HfSSe [#156], 2D sheet, 5-layer by HSE06@PBE => computed smallest direct gap 2.479 eV
rutile (titania), S<sub>O</sub> center, on 1 of 16 sublattice sites by HSE06 => computed widest gap near the Fermi level 2.696 eV, computed gap between filled and empty levels 2.696 eV; vs expt.: undoped TiO2 (rutile, P42/mnm): band gap 3.0 eV (bulk)
beta-germanium monotelluride by PBE => shear modulus (Hill average) 43.33 GPa, Young's modulus (Hill average) 101.0 GPa, elastic constant C11 154.4 GPa, elastic constant C12 -1.55 GPa, elastic constant C44 28.61 GPa; vs expt.: GeTe (R3m): shear modulus 23.4 GPa (ultrasonic pulse-echo time of flight), Young's modulus 50.9 GPa (resonant ultrasound spectroscopy at room temperature)
Al2In2BP5 [Cm], (010) surface, 5.8 Å film by PBE => surface energy 0.7 J/m²
alpha-calcium digermanide, (10-10)-oriented surface, 10.4 Å thick by PBEsol => mean distance to the nearest neighbour 2.644 Å, distance between the film's outermost nuclei 9.887 Å, shortest distance between two atoms 2.458 Å
L10-ordered MnGa, (110)-oriented surface, 7.5 Å thick by PW91 (remark: doubtful: it includes the strain energy of another functional's geometry) => surface energy 1.3 J/m²
ferroelectric lithium tantalate by r2SCAN+rVV10 => volume 10 Å³ per atom; vs expt.: volume 10.56 Å³/atom (diffraction)
Rh<sub>2</sub>CdSn [#225], (110)-oriented surface, 9.0 Å thick by PBEsol => surface energy 1.2 J/m²
TiGeO4 [Cmmm], (010) surface, 12.9 Å film by PBE0 => ionization energy 9.4 eV
zinc-blende Si<sub>0.5</sub>Ge<sub>0.5</sub> [#216] by HSE06@PBE => computed smallest direct gap 2.495 eV
PbCd<sub>4</sub>Se<sub>5</sub> [#44] by PBE => electron effective mass 0.67 electron masses
Ga2AlAsSb2 [P3m1] by MS2 => computed gap between filled and empty levels 0.000 eV
ordered FeSn<sub>0.5</sub>Si<sub>0.5</sub> [#187] by PBEsol => density of states within about 0.4 eV of the Fermi level 0.931 states/eV per atom, spin polarisation near the Fermi level -58.97 %, largest spin moment on one atom 1.141 μB
alpha-germanium monoselenide [#62], 2D sheet, number of layers: 1 by LDA (remark: doubtful) => cleavage energy 0.4 J/m²
CdZn4S4Te [R3m], (010) surface, 4.0 Å film by PBEsol (remark: doubtful: it includes the strain energy of another functional's geometry) => surface energy 0.4 J/m²
Mg3ZnO4 [Pmm2] by PBEsol => lattice constant a 3.491 Å, lattice constant b 4.231 Å, lattice constant c 6.024 Å
cubic ReO3 [Pm-3m], W substituting for Re, 1 in 8 by r2SCAN+rVV10 => density of states within about 0.4 eV of the Fermi level 0.239 states/eV per atom
ordered GaSb<sub>0.1</sub>P<sub>0.7</sub>As<sub>0.2</sub> [#6] by PBEsol => formation energy -0.3 eV per atom
ordered AlP<sub>0.8</sub>As<sub>0.2</sub> [#8], P<sub>Al</sub><sup>0</sup> center (next to 2 As and 2 P), supercell of 30 atoms by HSE06 => computed widest gap near the Fermi level 1.294 eV, computed gap between filled and empty levels 0.452 eV
In<sub>2</sub>AlP<sub>2</sub>As [#8] by SevenNet-l3i5+D3(BJ) (machine-learned potential) => volume 25 Å³ per atom
ordered Sn<sub>0.25</sub>Si<sub>0.75</sub>C [#156], Si<sub>C</sub><sup>0</sup> center (site 3 of 4), (0001) biaxial strain ε = -1.5% (indexed on the ordered crystal's axes), 32 atoms per cell, elemental reference states by PBE+D3 (remark: doubtful: it includes the strain energy of another functional's geometry) => formation energy 4.0 eV
KO<sub>3</sub>Br [#160], (11-20)-oriented surface, 12.1 Å thick by PBEsol (remark: doubtful: it includes the strain energy of another functional's geometry) => surface energy 0.2 J/m²
2H-WS2 [P63/mmc], sheet, 3 layers by vdW-DF2 => cleavage energy 0.3 J/m²
LaCo3NiZn [P-6m2] by optB88-vdW (remark: doubtful: it includes the strain energy of another functional's geometry) => energy of mixing from LaNi4Zn and LaCo4Zn in the P-6m2 structure 13.62 meV/atom